Simulation summary

With DFT (r2SCAN), we obtain for SnGePb6 (P3m1) a cell volume per atom of 38.5 Å³ per atom. Calculations on Ru<sub>3</sub>Rh<sub>2</sub>Ag (P3m1) with r2SCAN+rVV10 yield an average DOS within approximately ±0.2 eV of the Fermi level of 1.039 states/eV per atom. With LAK, we obtain for Zr<sub>2</sub>N (I4<sub>1</sub>/amd) an average DOS within approximately ±0.2 eV of the Fermi level of 0.405 states/eV per atom and an energy relative to the P42/mnm phase of 7.76 meV/atom. With DFT (PBEsol), we obtain for LaOH (R-3m) (on the lattice of AcOH) an ε(0) of 20.4. With DFT (PBEsol), we obtain for HfZrSi<sub>2</sub>O<sub>8</sub> (I-4) (-2.4% (001) biaxial strain) a calculated lowest direct bandgap of 4.697 eV. With hybrid DFT (HSE06), we obtain for MgTiNi<sub>4</sub> (F-43m) a ΔH<sub>f</sub> of -0.20 eV atom⁻¹. Calculations on ZnAl<sub>2</sub>O<sub>4</sub> spinel with DFT (r2SCAN) (remark: without LO-TO splitting) yield a highest optical phonon frequency at Γ of 781 cm-1. In experiments on it, the highest zone-centre phonon is 758 cm⁻¹ (single crystal, Raman). Calculations on δ′-Ti<sub>2</sub>N (I4<sub>1</sub>/amd) with DFT-LDA (remark: without LO-TO splitting) yield a highest optical phonon frequency at Γ of 672 cm-1. Calculations on TiAu<sub>2</sub> (I4/mmm) with TPSS yield an average DOS within approximately ±0.2 eV of the Fermi level of 0.534 states/eV per atom, an average v<sub>F</sub> of 2.583 10⁵ m/s, a spin polarization near E<sub>F</sub> of 42.61 % and a maximum spin magnetic moment on a single atom of 0.324 μ_B. Calculations on NaBiTe2 (R-3m) with rev-vdW-DF2 yield a ΔH<sub>f</sub> of -0.56 eV atom⁻¹. Calculations on MgScAlS<sub>4</sub> (Imma) with PET-OMAD-S (machine-learned potential) yield a G<sub>H</sub> of 38.79 GPa, a VRH Young's modulus of 100.5 GPa, a Poisson's ratio from the Hill-averaged bulk and shear moduli of 0.295, a polycrystalline P-wave velocity of 7.016 km/s, a shear sound speed (polycrystalline) of 3.785 km/s and a Debye temperature from elastic constants of 466.0 K. With DFT (r2SCAN), we obtain for L12 PtCu<sub>3</sub> (+1.2% (001) biaxial strain) (remark: without LO-TO splitting) a highest optical phonon frequency at Γ of 233 cm-1. With DFT (r2SCAN), we obtain for Ag<sub>3</sub>TeF (R3) (remark: doubtful) an ε(0) of 16.8. With N12, we obtain for CuAl<sub>3</sub> (C2/c) an average DOS within approximately ±0.2 eV of the Fermi level of 0.337 states/eV per atom. Calculations on InAl<sub>3</sub>AsPSb<sub>2</sub> (Cm) with PET-MAD-S 1.6 (machine-learned potential) yield a ΔH<sub>f</sub> of -0.35 eV atom⁻¹. Calculations on Mg2CdHgZnS5 (Cm) with DFT (r2SCAN) yield a cell volume per atom of 23.1 Å³ per atom.